Computed values

Crystal & Symmetry & Case & observed & Method & Remark & Volume [Å3/atom] \\
\hline
tetragonal NaBe$_4$As$_3$ & No. 123 & - & - & r²SCAN & - & 16.4 \\
tetragonal Pd$_2$AuCu$_3$ & No. 123 & - & - & PET-OMAD-S (machine-learned potential) & - & 13.3 \\
hexagonal ZrTiB$_4$ & No. 191 & - & - & GGA-PBEsol & - & 9.2 \\
rhombohedral CaZnBr$_2$ & No. 166 & - & - & LDA & doubtful: it relaxed to a cell whose proportions differ from the given one's by over 8% & 31.3 \\
MoO2I2 & C2/c & at 4 GPa & - & r²SCAN+rVV10 & - & 22.6 \\
orthorhombic Nb$_{11}$Os & No. 71 & under an applied pressure of 3 GPa & - & HISS & - & 17.2 \\
orthorhombic InVO$_4$ (indium vanadate) & No. 30 & - & InVO4 (Cmcm): volume 13.53 Å³/atom (diffraction) & GGA-PBEsol & - & 11.3 \\
hexagonal CoMoN$_2$ & No. 194 & - & - & GGA-PBEsol & - & 9.3 \\
rhombohedral MgIn$_2$SiO$_6$ & No. 148 & - & - & MACE-MPA-0 (machine-learned potential) & - & 10.6 \\
orthorhombic CaIn$_2$O$_4$ (calcium indate) & No. 63 & +1.5% (100) biaxial strain & - & r²SCAN & - & 12.9 \\
rhombohedral CaCu$_4$Sb$_2$ & No. 166 & - & - & r²SCAN & - & 18.3 \\
tetragonal PdNiGe & No. 129 & -1.5% (110) biaxial strain & - & HSE & - & 13.2 \\
β-lutetium pyrosilicate & - & - & volume 12.51 Å³/atom (293 K, diffraction) & HSE & - & 12.7 \\
tetragonal FePt (iron platinum) & No. 129 & - & FePt (P4/mmm): volume 13.70 Å³/atom (diffraction) & PET-OMat-S (machine-learned potential) & - & 14.0 \\
orthorhombic ScGaAl$_2$N$_4$ & No. 65 & [100] axis strained uniaxially by -1.2% & - & r²SCAN & - & 9.4 \\
cubic VW & No. 227 & - & - & optPBE-vdW & - & 14.9 \\